DFT results

Calculations on CdPb3Se4 (Amm2, #38) (at 4 GPa) with r2SCAN+rVV10 yield a volume of 25 Å³/atom. Calculations on In2Pd4Zr3 (P-3m1, #164) (at 3 GPa) with GGA-PBEsol yield a volume of 18 Å³/atom. Experiment gives unstrained GaAgS2 (I-42d) a volume of 21.15 Å³/atom (diffraction). Calculations on chalcopyrite GaAgS2 (+0.8% biaxial strain in the (100) plane) with r²SCAN yield a volume of 22 Å³/atom. With HSE06+D3, we obtain for SnS2 (P21/c, #14) a volume of 29 Å³/atom. With PET-MAD-S 1.6 (machine-learned potential), we obtain for ScTa2Al4 (I4/mmm) a volume of 18 Å³/atom. With HSE06+D3, we obtain for C16H10ZnN4O2 (P-1, #2) a volume of 10 Å³/atom. With r²SCAN, we obtain for Zn2SSe (R3m, #160) a volume of 21 Å³/atom. With MACE-MPA-0 (machine-learned potential), we obtain for RuBa3O5 (Immm, #71) a volume of 17 Å³/atom. With DFT-LDA, we obtain for Co3U (R-3m, #166) (+1.5% biaxial strain in the (0001) plane) a volume of 13 Å³/atom. With SevenNet-0+D3(BJ) (machine-learned potential), we obtain for GaSH (Amm2, #38) (remark: doubtful: it relaxed to a cell whose proportions differ from the given one's by over 8%) a volume of 18 Å³/atom. Calculations on GaAg2Au2 (P4/mbm, #127) with MACE-MPA-0 (machine-learned potential) yield a volume of 19 Å³/atom. Calculations on PbZnPt3Sb (Amm2, #38) with GGA-PBEsol yield a volume of 19 Å³/atom.